Compound	Space group	System	Functional	Remark	Result	measured
Sr3Ta6Si4O26	P-62m	-	r²SCANh	-	total magnetic moment per atom 0.00 μ_B/atom	-
TiVON	P4/mmm, no. 123	-	r²SCAN	-	G-modulus 138 GPa; Young's modulus 348 GPa	-
Sc3SiB5	R32	-	r²SCAN with the coupling to phonons	-	linear specific heat coefficient at the r2SCAN level 7.39 mJ/(mol K²)	-
La₂Ni₂O₇	Fd3̄m, no. 227	-	r²SCAN+U	-	total magnetic moment per atom 0.00 μ_B/atom	-
Cs2BeGeTe4	C2/c	-	r²SCAN+rVV10	-	E_form -0.72 eV atom⁻¹	-
ScTiN₂	P4/nmm, no. 129	-	r²SCAN+rVV10	-	G-modulus 192 GPa; Young's modulus 458 GPa	-
Sr₃LuBi₃	Pnma, no. 62	-	phonons at Γ and the response to a field (r²SCAN+rVV10)	-	zero-frequency dielectric constant ε(0) given to AMSET 15.6; effective energy of the polar optical phonons 14 meV	-
Ti₃O₂NF₃	Cmmm, no. 65	-	r²SCAN	-	total magnetic moment per atom 0.00 μ_B/atom	-
GaV₂O₄F	C2/m, no. 12	-	r²SCAN+U	-	maximum local moment m_max 1.53 μ_B; volume magnetization μ_0M 0.00 T; energy of the lowest non-ferromagnetic order relative to the ferromagnetic state -2 meV per magnetic atom	-
NaBeP	P4/nmm	-	TASK	-	calculated E_g^dir − E_g (TASK) 0.08 eV	-
(101)-oriented RbKPt surface	Pnma, no. 62	-	r²SCAN+rVV10	perhaps lowered by a distortion	surface energy γ 0.40 J/m²	-
Ba₃La₄O₉	R3, no. 146	-	r²SCAN	without LO-TO splitting	highest optical phonon frequency at Γ 595 1/cm	-
(0001)-oriented HfGe₂N₄ surface	P3̄m1, no. 164	-	r²SCAN+rVV10	-	surface energy γ 0.26 J/m²	-
Mo8BS16Cl3	R32	(0001) surface	r²SCAN+rVV10	-	surface energy γ 0.12 J/m²	-
(101̄)-oriented Ti₄N₃ surface	P2/c, no. 13	-	r²SCAN	-	surface energy γ 1.75 J/m²	-
RbNaMgBr₂Cl₂	P2₁/c, no. 14	-	DD-r²SCANH with spin-orbit coupling	-	calculated E_gap 6.92 eV	-
NbNOF₆	P1̄, no. 2	-	r²SCANh	-	E_form -2.46 eV atom⁻¹	-
K₃V₅O₁₄ (potassium pentavanadate)	P31m, no. 157	-	r²SCAN	-	E_form -2.54 eV atom⁻¹	-
ZnCoS₂	Pmc2₁, no. 26	-	r²SCAN+rVV10	-	G-modulus 34 GPa; Young's modulus 88 GPa	-
SrSb₂Te₈Se₂	C222₁, no. 20	-	HSEsol	-	total magnetic moment per atom 0.00 μ_B/atom	-
Nb₆V₃O₁₁	P1, no. 1	-	r²SCAN+U	-	incompressibility 169 GPa	-
W₂B (ditungsten boride)	I4/mcm, no. 140	-	r²SCAN	-	V/N 12.3 A^3/atom	volume 12.26 Å³/atom (diffraction)
Lu₃Ga₃Mo₂O₁₂	Ia3̄d, no. 230	-	r²SCAN+U	-	incompressibility 175 GPa	-
Be₂Mn₂Al₃Rh₅Se₁₆	P2/m, no. 10	-	r²SCAN	-	V/N 20.1 A^3/atom	-
La2YGa3Al2O12	I41/acd	(100) surface	r²SCAN	-	surface energy γ 1.36 J/m²	-
(ClF₂)(BF₄) (difluorochloronium tetrafluoroborate)	Amm2, no. 38	(010)-oriented surface	r²SCAN+rVV10	-	E_vac − E_VBM 9.92 eV	-
C₁₁H₉BN₂F₄	P1, no. 1	-	r²SCAN+rVV10	-	incompressibility 10 GPa	-
Ti₃Nb₂C₃N₂	P3̄m1, no. 164	-	r²SCAN	-	total magnetic moment per atom 0.00 μ_B/atom	-
RhAsSe	P2₁3, no. 198	-	r²SCAN	-	G-modulus 92 GPa; Young's modulus 228 GPa	-
LN-type zinc metatitanate	-	-	r²SCAN, for one domain at 0 K	-	absolute c-axis piezoelectric strain coefficient d_33 10.9 pC/N	-
YBi2O4I	P4/mmm	-	HSE	-	calculated E_gap 2.16 eV	-
Ag₂ZnI₄ (silver tetraiodozincate)	I4̄, no. 82	-	r²SCAN+rVV10	-	V/N 34.3 A^3/atom	-